DFT results

At the r2SCAN level, Au2BeCaGa in P4/nmm, #129 shows a net magnetic moment of 0.00 μB per atom. At the HSE06 level, BaP2Th in R-3m, #166 shows a net magnetic moment of 0.00 μB per atom. At the r2SCAN level, HfIr6Ti in P4/mmm, #123 shows a formation energy of -0.81 eV per atom. When TaC (Fm-3m) is measured, the volume is 11.04 Å³/atom (diffraction). At the r2SCAN level, tantalum(IV) carbide (TaC) in P63/mmc, #194 shows a volume of 11.1 Å³ per atom. At the HSE06 level, AuLuO2 in R-3m, #166 shows a calculated band gap of 3.54 eV. At the r2SCAN level, Ga2Li2PtZn in P-3m1, #164 shows a bulk modulus of 89 GPa. According to LDA, Cu2SnZr in P63/mmc, #194 has a volume of 16.0 Å³ per atom. According to r2SCAN, sodium trichloride (NaCl3) in R-3m, #166 has a formation energy of -1.04 eV per atom. According to anisotropic Eliashberg theory in PBEsol, ScGeH in Cmcm has a superconducting temperature by anisotropic Eliashberg theory of 0.4 K. Measurements on KIO3 (P1) find a formation enthalpy of -508 kJ/mol (298 K). According to r2SCAN, potassium iodate (KIO3) in Cm, #8 has a formation energy of -0.99 eV per atom. At the r2SCAN level, AlNb2Sb3 in P-4m2, #115 shows a net magnetic moment of 0.00 μB per atom. At the HSE06+D3 level, H4K3Na in Pm-3m, #221 shows a calculated least direct gap of 3.18 eV, a density of 1.56 g/cm³ and an energy above competing phases of 44 meV/atom. According to r2SCAN, Na2BiAuCl6 in R3 has a formation energy of -1.31 eV per atom. At the r2SCAN level, Mg11Cu8Sn5Sb6 in C2 (wavelength: 555, thickness: 10) shows a least plasma energy over polarisations of 2.88 eV and a ratio of the second-greatest to the greatest of the three principal plasma energies of 0.89. In the lab, ZnSe0.5Te0.5 (alloy, F-43m) shows a band gap of 2.12 eV. According to HSE06, Zn2TeSe in R3m has a calculated least direct gap of 1.55 eV. According to HSE06, GeORb2S2 in C2/m, #12 has a calculated band gap of 4.10 eV.